DFT results

Calculations on GaB5N6 (P-62m) with SevenNet-0+D3(BJ) (machine-learned potential) (remark: doubtful: it relaxed to a cell whose proportions differ from the given one's by over 8%) yield a volume per atom of 10.3 Å^3/atom.

With DFT-PBEsol, we obtain for stishovite (SiO2) (P42/mnm) a volume per atom of 7.9 Å^3/atom. When it is measured, the volume is 7.75 Å³/atom (diffraction).

Calculations on ordered PbZr0.5Ti0.5O3 (R3m, rhombohedral) with DFT-PBEsol yield a volume per atom of 13.3 Å^3/atom.

With revPBE+D3(BJ), we obtain for ordered Sn0.5Ge0.5OS (Cmmm, orthorhombic) a volume per atom of 15.5 Å^3/atom.

Calculations on orthorhombic Ca3NAs (+1% (010) biaxial strain) with DFT-PBEsol yield a volume per atom of 21.2 Å^3/atom. Experimentally, unstrained Ca3NAs (Pnma) has a volume of 21.59 Å³/atom (diffraction).

With SevenNet-l3i5 (machine-learned potential), we obtain for PtNi3Si4 (Pm, monoclinic) (-0.75% (001) biaxial strain) a volume per atom of 12.9 Å^3/atom.

Calculations on ordered Sn1.5GeSi0.5N4 (Pm, monoclinic) (+2% (001) biaxial strain) with DFT-r2SCAN yield a volume per atom of 14.4 Å^3/atom.

Calculations on Ti2TaCu3 (P3m1, trigonal) with DFT (LDA) yield a volume per atom of 13.8 Å^3/atom.